Simulation summary

CoAsO4 (space group P2/m) was studied in r2SCAN meta-GGA, where its computed smallest direct gap equals 1.927 eV.
Within HSE12, the barium calcium aluminum oxide BaCaAl4O8 (space group Pm) is found to have a computed smallest direct gap of 6.638 eV and a median energy of the optical transitions of 14.44 eV.
Within DFT-LDA, Al4B3P3As4 (space group R3m) is found to have a computed smallest direct gap of 0.542 eV.
Na2MgIBr3 (space group Immm) (pressure: 1.5 GPa) was studied in MGGAC, where its computed smallest direct gap equals 4.958 eV.
wurtzite indium arsenide (shear strain of +4.5% between the [0001] and [1-100] directions) was studied in r2SCAN0 (remark: doubtful), where its computed smallest direct gap equals 1.360 eV. In experiments on InAs (wurtzite, P63mc), the band gap is 0.48 eV (nanostructure, 10 K, polarized photocurrent spectroscopy).
Within HSE06 hybrid DFT, Cd2Hg2Zn4SeS7 (space group Pm) is found to have a computed smallest direct gap of 1.733 eV.
the calcium zinc oxide CaZn5O6 (space group P3m1) was studied in HSE06 hybrid DFT, where its computed smallest direct gap equals 2.453 eV.
Within r2SCAN0, CO2 (space group Pnma) (started as Pnma) is found to have a computed smallest direct gap of 9.565 eV.